First-principles data

Formula  Space group  Case  Functional  Remark  Cell volume per atom [Å³ per atom]  measured
ordered SrSn$_{0.75}$Si$_{0.25}$  #25  -3% uniaxial strain along [001]  DFT-LDA  -  30.5  -
Co$_3$IrNi$_2$ intermetallic  #10  -  DFT (PBEsol)  -  11.2  -
C$_{12}$H$_{32}$N$_2$S$_9$  #5  -  optB88-vdW  -  11.1  -
zinc manganese tin oxide (ZnMn$_2$SnO$_6$)  #146  spins alternating (0001) planes  DFT (PBEsol)  -  10.5  -
Ag2SiS3  P21/c  +1% uniaxial strain along [010]  DFT (PBEsol)  -  20.5  -
rubidium copper titanium sulfide (Rb$_2$Cu$_2$TiS$_4$)  #132  -  PET-OMat-S (machine-learned potential)  -  23.6  volume 22.95 Å³/atom (153 K, diffraction)
FeCo$_3$Pt intermetallic  #11  +1.5% biaxial strain in the (001) plane  PET-OMat-S (machine-learned potential)  -  12.3  -
TaSi$_3$C$_4$  #38  at 3 GPa  GFN1-xTB (tight binding)  -  11.7  -
ordered Ga$_{0.375}$Al$_{0.625}$As  #1  -  GFN1-xTB (tight binding)  -  22.5  -
CClF$_3$  #36  at 1.5 GPa  MACE-MPA-0+D3(BJ) (machine-learned potential)  doubtful: it relaxed to a cell whose proportions differ from the given one's by over 8%  14.8  -
NbPtCu$_4$ intermetallic  #216  +3.6% biaxial strain in the (001) plane  r2SCAN meta-GGA  -  13.4  -
hexagonal ZnTe  #186  -  DFT (PBEsol)  -  28.0  volume 27.59 Å³/atom (diffraction)
TiPt$_2$S$_2$Se$_4$  #156  at 1.5 GPa  r2SCAN+D3(BJ)  -  19.9  -
V$_5$Mn$_4$Cu intermetallic  #123  at 3 GPa  r2SCAN meta-GGA  -  11.7  -
Nb$_2$Ni intermetallic  #69  Fmmm order  DFT (PBEsol)  -  15.1  -
Ag$_2$CdSiSe$_2$Te$_2$  #42  -  DFT (PBEsol)  -  27.7  -